Formula & Symmetry & Case & lab value & Theory & Remark & Result \\
\hline
ZnTe & - & -0.8% axial strain in the [001] direction & - & RPBE & - & energy difference ΔE with respect to the unstrained lattice 0.245 meV per atom; applied uniaxial stress (σ > 0 for tension) -0.307 GPa \\
monoclinic GaSc2AlN4 & P2/m, #10 & - & - & DFT (PBE) & without LO-TO splitting & highest Γ-point phonon frequency 652 cm^-1 \\
monoclinic In2GaAlO6 & Cm, #8 & - & - & PBE0@PBE & - & theoretical bandgap energy 4.09 eV \\
Nb & Im-3m & at 15 GPa & - & DFT (r2SCAN) & - & electronic density of states near the Fermi level (within about 0.2 eV) 1.345 states/eV per atom; mean magnitude of the group velocity on the Fermi surface 6.287 10⁵ m/s \\
monoclinic LuScSi2O7 & C2, #5 & - & - & DFT (r2SCAN) & doubtful: it includes the strain energy of another functional's geometry & heat of formation -3.54 eV atom⁻¹ \\
α-Co & P63/mmc, #194 & +1% axial strain in the [0001] direction & unstrained Co (P63/mmc): saturation moment per atom = 1.716 μB (extrapolated to 0 K) & DFT (PBEsol) & - & net magnetization 1.57 μB per atom \\
tetragonal Fe4Co5Ni & P4/mmm, #123 & - & - & EAM (force field) & without LO-TO splitting & highest Γ-point phonon frequency 288 cm^-1 \\
trigonal ZrV5CN5 & P3m1, #156 & under biaxial strain of +2% in the (0001) plane & - & DFT (r2SCAN) & - & unit-cell edge length a 2.905 Å; c-axis length 15.54 Å; density 6.260 g cm⁻³; mean nearest-neighbour (NN) spacing 2.087 Å; shortest N nearest-neighbour distance 2.061 Å; distance from N to its farthest first-shell neighbor 2.484 Å \\
monoclinic ordered Co3As0.5P0.5 & C2, #5 & - & - & DFT (PBEsol) & - & atomic volume 10.9 A^3/atom \\
orthorhombic RuV2WO10 & Pmn21, #31 & under biaxial strain of +3% in the (001) plane, other dimensions fixed & - & DFT (r2SCAN) & - & theoretical bandgap energy 0.00 eV \\
monoclinic SnPtTe4 & C2/m, #12 & - & - & PBE+D3(BJ) & - & mean Te-site bond distance (CN = 3) 2.852 Å \\
monoclinic Ti4PtNi3Si4 & Pm, #6 & under biaxial strain of +2.4% in the (001) plane & - & DFT (PBEsol) & doubtful: the average over energy may be far from the value at the Fermi level itself, and can even change the other way & electronic density of states near the Fermi level (within about 0.4 eV) 0.555 states/eV per atom \\
Mn2SeTe & Cm & -1% biaxial strain in the (010) plane & - & DFT (PBEsol) & - & unit-cell edge length a 7.076 Å; lattice constant b 4.261 Å; c-axis length 6.989 Å; density 5.218 g cm⁻³; mean nearest-neighbour (NN) spacing 2.494 Å; shortest Te nearest-neighbour distance 2.634 Å \\
monoclinic ordered Nb0.25Ta0.75O2 & C2/m, #12 & at the lattice parameters of NbV3O8 & - & DFT (PBEsol) & doubtful: the average over energy may be far from the value at the Fermi level itself, and can even change the other way & electronic density of states near the Fermi level (within about 0.4 eV) 0.421 states/eV per atom \\
trigonal ordered Hg0.5Cd0.5Se & P3m1, #156 & - & - & DFT (r2SCAN) & doubtful: so small a gap may close between the k-points & theoretical bandgap energy 0.09 eV \\
orthorhombic Sn2PbSi & Pmm2, #25 & - & - & PW91 & - & heat of formation 0.23 eV atom⁻¹ \\
hexagonal Ta4WN5 & P-6m2, #187 & -1% axial strain in the [0001] direction & - & DFT (PBEsol) & - & electronic density of states near the Fermi level (within about 0.2 eV) 0.229 states/eV per atom; energy difference ΔE with respect to the unstrained lattice 2.384 meV per atom; applied uniaxial stress (σ > 0 for tension) -7.330 GPa \\
Pb2SnTiO6 & P4mm & -4.5% biaxial strain in the (001) plane & - & PET-OMat-S (machine-learned potential) & - & energy difference ΔE with respect to the unstrained lattice 4.731 meV per atom; average in-plane stress (tensile positive) -2.436 GPa \\
Co3Cu3Sn2 & R-3m & - & - & PW91 & - & atomic volume 13.9 A^3/atom \\
monoclinic Mg10TlIn & C2, #5 & - & - & RPBE & doubtful: it includes the strain energy of another functional's geometry & heat of formation -0.01 eV atom⁻¹ \\
LiTi3Se6 & P-3m1 & - & - & PBE+D3(BJ) & - & heat of formation -1.19 eV atom⁻¹ \\
tetragonal Ba2PbSn3O9 & P4/mmm, #123 & +1% axial strain in the [100] direction & - & DFT (r2SCAN) & - & theoretical direct gap Eg,dir 2.326 eV \\
triclinic Mn4Al11 & P-1, #2 & under biaxial strain of +3.6% in the (100) plane & Mn4Al11 (P-1): a = 5.088, b = 8.844, c = 5.056 Å (single crystal, 295 K, single-crystal XRD, on the paper's own axes) & DFT (PBE) & - & unit-cell edge length a 4.947 Å; lattice constant b 5.227 Å; c-axis length 9.085 Å; density 3.859 g cm⁻³; mean nearest-neighbour (NN) spacing 2.497 Å; shortest Al nearest-neighbour distance 2.397 Å \\
trigonal Fe2N & P-31m, #162 & - & Fe2N (ζ orthorhombic, Pbcn): formation enthalpy = -0.9 kcal/mol & DFT (r2SCAN) & doubtful: it includes the strain energy of another functional's geometry & heat of formation 0.09 eV atom⁻¹ \\